Crystal; Symmetry; System; experimental value; Functional; Remark; Calculated band gap [eV]
CaHMgSb; P6̄m2, #187; -; -; BLYP; -; 1.19
CdI2-type GeS₂; -; -; GeS2 (phase not stated): band gap 3.4 eV; DD-RSH-CAM; -; 1.81
Al₂AsInNP; Pm, #6; superlattice with a 1 + 1 repeat; -; r2SCAN; -; 0.00
A15 PdV₃; -; -; band gap 0 eV (A15, a metal, no gap); rev-vdW-DF2; -; 0.00
ZrNbC; P-3m1; 2 + 2 superlattice; -; HSEsol; -; 0.00
CaGe₂N₂Sr; P4mm, #99; superlattice with a 1 + 1 repeat; -; vdW-DF3-opt1; -; 0.00
AsPZn; R3m, #160; -; -; HSE06; -; 0.00
Pd-Ru compound PdRu; P6̄m2, #187; superlattice with a 1 + 1 repeat; -; HSE06; -; 0.00
AlSiP; P3m1; -; -; HSE06; -; 1.68
AgIn3Sb2Se2; P-4m2; -; -; HSE06; -; 0.22
Mg4S2SeTe; P-4m2; -; -; DD-RSH-CAM; -; 3.03
YRhIn2; Cmcm; -; -; vdW-DF-cx; -; 0.00
KTiO3; C2/m; -; -; HSE06; -; 3.37
Rb₂S₄SeTe; P1, #1; -; -; HSEsol; -; 2.07
MgAl₂S₄ (magnesium aluminum sulfide); I4̄, #82; -; MgAl2S4 (Pnma): band gap 4.33 eV (single crystal, 13 K, optical absorption); HSE06; -; 4.48
Ge2AsP; Amm2; 3 + 3 superlattice; -; SOGGA; -; 0.00
BaSe₂Te; P4̄2₁m, #113; -; -; HSE06; -; 1.86
CsRbZn2Sb2; P-3m1; -; -; CAM-B3LYP; -; 3.50
MoWGe₄ (molybdenum tungsten germanide); Cmmm, #65; superlattice with a 1 + 1 repeat; -; HSE06; -; 0.00
Fe-Co-Al-Ga compound Fe₂Co₄AlGa; P4/mmm, #123; superlattice with a 1 + 1 repeat; -; HSE06; -; 0.00
Nb-Mo-Co-Ru compound Nb₂Mo₄Co₃Ru₃; Pmm2, #25; superlattice with a 1 + 1 repeat; -; r2SCAN; -; 0.00
NiAgIn4; P4/nbm; 1 + 1 superlattice; -; HSE06; -; 0.00
Au₃InBiSb (gold indium bismuth antimonide); Cmme, #67; superlattice with a 2 + 2 repeat; -; SG4; -; 0.00
Y₆ZnCdN₂ (yttrium zinc cadmium nitride); P4/mmm, #123; superlattice with a 1 + 1 repeat; -; TPSS; -; 0.00
V2InC; P63/mmc; -; -; SCAN+rVV10; -; 0.00
RbTlF₂ (rubidium thallium fluoride); Pmmn, #59; superlattice with a 2 + 2 repeat; -; r²SCAN+rVV10; -; 3.82
RbCuC2; P4/mmm; -; -; r2SCAN; doubtful: two programs disagree under PBEsol; 1.99
As₂Ga₃InNP; Pm, #6; superlattice with a 2 + 2 repeat; -; PBEsol; -; 0.00
LaPtGaN (lanthanum platinum gallium nitride); P4/nmm, #129; -; -; HSE06; -; 0.00
ScAgCuGa; F-43m; -; -; HSE06; -; 0.00
AsHInRb; P6₃mc, #186; -; -; HSE06; -; 1.43
CdPbSTe; R3m, #160; -; -; evGW0@r²SCAN; -; 1.53